First-principles data

Formula	Space group	System	observed	Method	V/N [Å³ per atom]
cubic BaTaO₃	No. 221	(111)-plane biaxial strain: -2%	-	LDA	13.0
hexagonal Mg₄Ga₂O₇	No. 194	-	-	PBEsol	11.2
trigonal Co₂PtSi₆	No. 164	-	-	PBEsol	13.7
AuAlAsI	R3m	-	-	SevenNet-0 (machine-learned potential)	28.1
rhombohedral cadmium metastannate	No. 160	-	-	MACE-MPA-0 (machine-learned potential)	13.9
anatase-type SnO2	I41/amd	-	SnO2 (P42/mnm): volume 11.92 Å³/atom (diffraction)	PET-OMat-S (machine-learned potential)	14.2
tetragonal GaInY₂As₄	No. 123	-	-	PET-OMAD-S (machine-learned potential)	23.0
rhombohedral LuGaAl₂O₆	No. 146	-	-	MACE-MPA-0 (machine-learned potential)	10.0